Task: estimate the GGA-PBEsol result for germanium at the silicon position (Ge$_{Si}$) (site 1 of 2) in G-phase Ta$_6$Ni$_{16}$Si$_7$ (on 1 of 7 sublattice sites).
Answer: density of states within about 0.4 eV of the Fermi energy 0.643 states/eV per atom

Q: What does GGA-PBEsol give for a neutral manganese-on-sodium antisite (Mn$_{Na}$) in NaMnP [P4/nmm] (calculated in a cell of 24 atoms)?
A: The density of states within about 0.4 eV of the Fermi energy is 0.560 states/eV per atom, the near-E$_F$ spin polarization is -21.81 %, the total magnetic moment per cell is 14.91 μB and the largest on-site spin moment is 2.949 μB.

Q: What does vdW-DF-cx give for a neutral iron vacancy (V$_{Fe}$) (next to 8 Fe) in MnFe$_3$ [P4/mmm] (calculated in a cell of 32 atoms)?
A: The density of states within about 0.4 eV of the Fermi energy is 1.315 states/eV per atom, the near-E$_F$ spin polarization is 40.92 %, the total magnetic moment per cell is 54.2 μB and the largest on-site spin moment is 2.035 μB.

Q: What does vdW-DF2 give for a neutral gold vacancy (V$_{Au}$) in AuMnSn [F-43m] (calculated in a cell of 24 atoms)?
A: The density of states within about 0.4 eV of the Fermi energy is 0.363 states/eV per atom, the near-E$_F$ spin polarization is 12.50 % and the largest on-site spin moment is 4.069 μB.

Task: estimate the GGA-PBE result for TaMoN$_2$ [P-6].
Answer: density of states within about 0.4 eV of the Fermi energy 0.508 states/eV per atom

Q: What does rVV10 give for bismuth at the tantalum position (Bi$_{Ta}$) in TaMoS$_2$Se$_2$ [P-6m2] (on 1 of 4 sublattice sites)?
A: The density of states within about 0.4 eV of the Fermi energy is 0.237 states/eV per atom.

Q: What does vdW-DF-C09 give for a neutral molybdenum vacancy (V$_{Mo}$) (next to 2 Mo, 1 Se and 5 Te) in a sheet of ordered W$_{0.25}$Mo$_{0.75}$Se$_{0.5}$Te$_{1.5}$ (calculated in a cell of 24 atoms)?
A: The density of states within about 0.4 eV of the Fermi energy is 0.412 states/eV per atom.

Q: What does r²SCAN give for tantalum at the tungsten position (Ta$_{W}$) in WPt$_2$ [Immm] (on 1 of 9 sublattice sites)?
A: The density of states within about 0.4 eV of the Fermi energy is 0.481 states/eV per atom.

Task: estimate the WC result for a neutral W-on-Mo antisite (next to 5 Ge and 5 Si) in WMo3Ge4Si4 [P4mm] (24-atom cell).
Answer: density of states within about 0.4 eV of the Fermi energy 0.187 states/eV per atom

Task: estimate the GGA-PBEsol result for ordered W$_{0.25}$Mo$_{0.75}$C [P6$_3$/mmc].
Answer: density of states within about 0.4 eV of the Fermi energy 0.334 states/eV per atom

Task: estimate the LDA result for arsenic at the germanium position (As$_{Ge}$) (next to 2 Ge, 1 Ir and 5 Pt) in IrPt$_3$Ge$_2$Si$_2$ [Pm] (25% As doping).
Answer: density of states within about 0.4 eV of the Fermi energy 0.306 states/eV per atom

Task: estimate the GGA-PBE result for Lu substituting for Y in YAuGe [Cmc21] (1 in 8) (remark: doubtful).
Answer: density of states within about 0.4 eV of the Fermi energy 0.185 states/eV per atom

Task: estimate the PBE+D3(BJ) result for P substituting for S (site 2 of 3) in LiTi3S6 [P-3m1] (1 in 18).
Answer: density of states within about 0.4 eV of the Fermi energy 0.386 states/eV per atom

Q: What does GGA-PBE give for NbReSi [P31m]?
A: The density of states within about 0.4 eV of the Fermi energy is 0.584 states/eV per atom.

Task: estimate the GGA-PBE result for bismuth at the indium position (Bi$_{In}$) in rocksalt indium(III) phosphide (on 1 of 16 sublattice sites) (remark: doubtful).
Answer: density of states within about 0.4 eV of the Fermi energy 0.459 states/eV per atom

Q: What does GGA-PBE give for lutetium at the scandium position (Lu$_{Sc}$) in cubic Laves phase ScNi$_2$ (on 1 of 8 sublattice sites)?
A: The density of states within about 0.4 eV of the Fermi energy is 0.822 states/eV per atom.

Task: estimate the LDA result for L21 Co$_2$FeAl.
Answer: density of states within about 0.4 eV of the Fermi energy 0.579 states/eV per atom and largest on-site spin moment 2.613 μB
In experiments on CoFe0.5Al0.5 (Pm-3m), the ordered moment is 2.68 μB (film, 10 nm, for Fe, 300 K, XMCD sum rules).

Q: What does GGA-PBE give for a neutral antimony vacancy (V$_{Sb}$) in Na$_4$RuPtSb$_4$ [P-1] (calculated in a cell of 30 atoms)?
A: The density of states within about 0.4 eV of the Fermi energy is 0.512 states/eV per atom.

Task: estimate the r²SCAN result for a neutral gold vacancy (V$_{Au}$) in Ca$_2$AuAgSb$_4$ [P-4m2] (calculated in a cell of 32 atoms).
Answer: density of states within about 0.4 eV of the Fermi energy 0.505 states/eV per atom

Q: What does r²SCAN give for a neutral H interstitial in TaNbCo6 [P-6m2] (24-atom cell)?
A: The density of states within about 0.4 eV of the Fermi energy is 0.816 states/eV per atom.

Task: estimate the r²SCAN result for oxygen at the phosphorus position (O$_{P}$) in Al$_2$NP [C222] (biaxially strained by +0.8% in the ordered crystal's own (110) plane, 1 out of 8).
Answer: density of states within about 0.4 eV of the Fermi energy 0.066 states/eV per atom

Task: estimate the r²SCAN result for a neutral gold vacancy (V$_{Au}$) (8-fold site) in La$_2$Pd$_5$Au$_5$ [P-3m1] (calculated in a cell of 36 atoms).
Answer: density of states within about 0.4 eV of the Fermi energy 0.405 states/eV per atom

Q: What does GGA-PBE give for a neutral N vacancy in Ta6CN2 [P-31m] (27-atom cell)?
A: The density of states within about 0.4 eV of the Fermi energy is 0.452 states/eV per atom.

Q: What does TPSS give for Zr2TiC3 [Immm]?
A: The density of states within about 0.4 eV of the Fermi energy is 0.167 states/eV per atom.